Calculations on KTh2(PO4)3 (R-3c) with r2SCAN meta-GGA yield a volume of 18 Å³ per atom. In the lab, KTh2(PO4)3 (C2/c) shows a volume of 13.34 Å³/atom (diffraction).

Calculations on Ba7CaO16 (I4/mmm) with HSE06 hybrid DFT yield a computed band gap with spin-orbit coupling of 3.83 eV.

With r2SCAN meta-GGA, we obtain for NbTa2N3 (P-62m) a density of 12.09 g/cm³, an energy above competing phases of -7 meV/atom, a cohesive energy of 7.48 eV/atom and a states at Fermi level of 0.10 per eV per atom.

Calculations on a Sr3CuO6(100) slab (P2_1/c) with r2SCAN+U+rVV10 yield an ionization energy of 4.5 eV.

With r2SCAN+rVV10, we obtain for HfAgCsTe3 (Cmcm) a magnetic moment of 0.0 μB per atom.

Calculations on an IrRu6WTi4Sc4(210) slab (Fm-3m) with DFT (PBEsol) yield a surface energy of 2.5 J/m².

Calculations on a Ta3Bi2Tl2CsO12(0001) slab (R-3m) with r2SCAN meta-GGA yield a surface energy of 0.0 J/m².

Calculations on PaLaC2 (R-3m) with r2SCAN+rVV10 yield a shear modulus of 60 GPa and a Young's modulus of 157 GPa.